Computed values

MgPb3Se2Te2 (Cmmm) by BEEF-vdW → volume 31.5 Å³ per atom
Co2AgRu4 (Imm2) by GGA-PBEsol → volume 13.0 Å³ per atom
Pb2HfNbO6 (P4/mmm), ordered P4/mmm structure with 33% unlike-atom pairs by CHGNet 0.3.0 (machine-learned potential) → volume 14.1 Å³ per atom
Cs2FeF5 (P4/mmm) by PET-OMat-S (machine-learned potential) → volume 23.0 Å³ per atom
LaLuAsBi (R3m) by r²SCAN → volume 29.5 Å³ per atom
InSeI (P3m1) by r²SCAN+D3(BJ) → volume 31.2 Å³ per atom [experimental value: InSeI (I41/a): volume 36.45 Å³/atom (diffraction)]
TaNbGe (P-62m) by GGA-PBEsol → volume 16.6 Å³ per atom
ordered KRu2As1.5P0.5 (Amm2) by SevenNet-l3i5 (machine-learned potential) → volume 21.7 Å³ per atom
C6H4BCl3N2Se (C2/m) by HSE06+D3(BJ) → volume 14.2 Å³ per atom [experimental value: volume 14.43 Å³/atom (296 K, diffraction)]
PbSnS2 (Amm2) by rev-vdW-DF2 → volume 26.4 Å³ per atom
hcp krypton, external pressure of 1.5 GPa by BEEF-vdW → volume 42.5 Å³ per atom
Sn2ZrPbO6 (P4mm), external pressure of 5 GPa by MACE-MPA-0+D3(BJ) (machine-learned potential) → volume 13.9 Å³ per atom
In7P2As3Sb2 (R3m), +0.5% uniaxial strain along [0001] by GGA-PBEsol → volume 29.2 Å³ per atom
Ba3Mg2Cu2Bi4 (P-3m1), under biaxial strain of +1% in the (0001) plane by vdW-DF2 → volume 36.0 Å³ per atom
C10H8Br2Cl2N2Pt (P-1) by rVV10 → volume 12.8 Å³ per atom [experimental value: volume 13.07 Å³/atom (150 K, diffraction)]
ordered SiS1.5Se0.5 (P-1), ordered P-1 structure with 50% unlike-atom pairs by rev-vdW-DF2 → volume 25.1 Å³ per atom
AuPbTeF (P4/nmm) by GGA-PBEsol → volume 21.5 Å³ per atom
U2NiZnSn2 (P-6m2), under biaxial strain of +3% in the (0001) plane by SevenNet-l3i5 (machine-learned potential) → volume 20.9 Å³ per atom
Cu2SnSe2Te (Imm2) by GGA-PBEsol → volume 24.3 Å³ per atom
titanium mononitride (P63/mmc) by MACE-MPA-0 (machine-learned potential) → volume 9.9 Å³ per atom [experimental value: TiN (Fm-3m): volume 9.51 Å³/atom (diffraction)]
Y4P3Bi (Pm-3m) by SOGGA11 → volume 25.5 Å³ per atom
C18H4Cl4As4S4 (P-1), -3% uniaxial strain along [001] by r²SCAN+D4 → volume 16.0 Å³ per atom
Sr2BiSbO6 (R-3) by HSE → volume 14.8 Å³ per atom
β-lead(IV) oxide (P42/mnm), under biaxial strain of +3% in the (001) plane by SCAN+rVV10 → volume 14.5 Å³ per atom [experimental value: unstrained PbO2 (P42/mnm): volume 13.88 Å³/atom (diffraction)]
Y5ScSb6 (C2/m), under biaxial strain of -0.75% in the (001) plane by r²SCAN → volume 29.0 Å³ per atom
zeta phase FeZn13 by HSEsol → volume 13.9 Å³ per atom [experimental value: volume 14.66 Å³/atom (293 K, diffraction)]
Rb2RuF6 (P-3m1) by DFT-LDA → volume 14.2 Å³ per atom
K2CaPbBr6 (Fm-3m) by B3LYP → volume 41.2 Å³ per atom
carbon dioxide (P42/mnm), external pressure of 1 GPa by vdW-DF3-opt1 → volume 12.5 Å³ per atom [experimental value: CO2 (Pa-3) at ambient pressure: volume 14.82 Å³/atom (150 K, diffraction)]
CrNi3S4 (P-43m) by r²SCAN → volume 17.3 Å³ per atom
Cd6TeSe5 (P1) by PET-OMat-S (machine-learned potential) → volume 27.4 Å³ per atom
Rb2LaReN4 (I-4) by GGA-PBEsol → volume 21.1 Å³ per atom